Calculated properties

GaIn2B3Sb6 (P3m1)
functional: DFT-r2SCAN
volume: 25.0 A^3/atom

t-Se, (10-10)-plane biaxial strain: -0.8%
functional: PBE+D3(BJ)
computed band gap E_g: 0.49 eV
lab value: unstrained Se (hexagonal selenium, P3121): band gap = 1.8 eV (quoted experimental value)

In2GaAlO6 (Cm), -3% uniaxial strain along [010]
functional: DFT-PBEsol
d_max from In to its first coordination shell: 2.299 angstrom
average transverse strain: 0.792 %

Sn6PbSi3 (Cm), -4.5% strain along the [100] axis, no transverse cell relaxation
functional: PBEsol+D3(BJ)
DOS within ~0.2 eV of E_F: 0.049 states/eV per atom

La2PbHfO6 (R-3)
functional: DFT-PBE
a-axis lattice constant: 6.206 angstrom
c-axis lattice parameter: 14.90 angstrom
density ρ: 7.615 g/cm³
average nearest-neighbor distance: 2.200 angstrom
shortest bond length from Pb to its first coordination sphere: 2.567 angstrom
d_max from Pb to its first coordination shell: 2.567 angstrom

ScInSe2Te, 2D slab
functional: AM05
remark: doubtful
CBM depth below vacuum: 4.67 eV

GaSb (F-43m), fixed InSb cell
functional: DFT-HSE06
computed band gap E_g: 0.00 eV
lab value: unstrained GaSb (cubic, F-43m): band gap = 0.7 eV (300 K)

rutile SnO2
functional: DFT-HSE06
computed band gap E_g: 2.83 eV
lab value: optical gap = 3.63 eV (powder, diffuse reflectance)

MgCd5S6 (P3m1)
functional: TPSS
computed direct band gap: 1.607 eV

Cd3MgSn2O8 (Pm)
functional: SevenNet-l3i5 (machine-learned potential)
polycrystalline shear modulus in the Voigt-Reuss-Hill approximation: 44.66 GPa
isotropic Young's modulus in the Voigt–Reuss–Hill (VRH) scheme: 120.7 GPa

In5GaAs6 (Pm)
functional: PET-OMAD-S (machine-learned potential)
volume: 27.3 A^3/atom

Eu3PBi (P-6m2)
functional: DFT-r2SCAN
DOS within ~0.2 eV of E_F: 0.571 states/eV per atom
spin polarisation near the Fermi level: 97.07 %
highest spin moment of any atom: 6.824 μB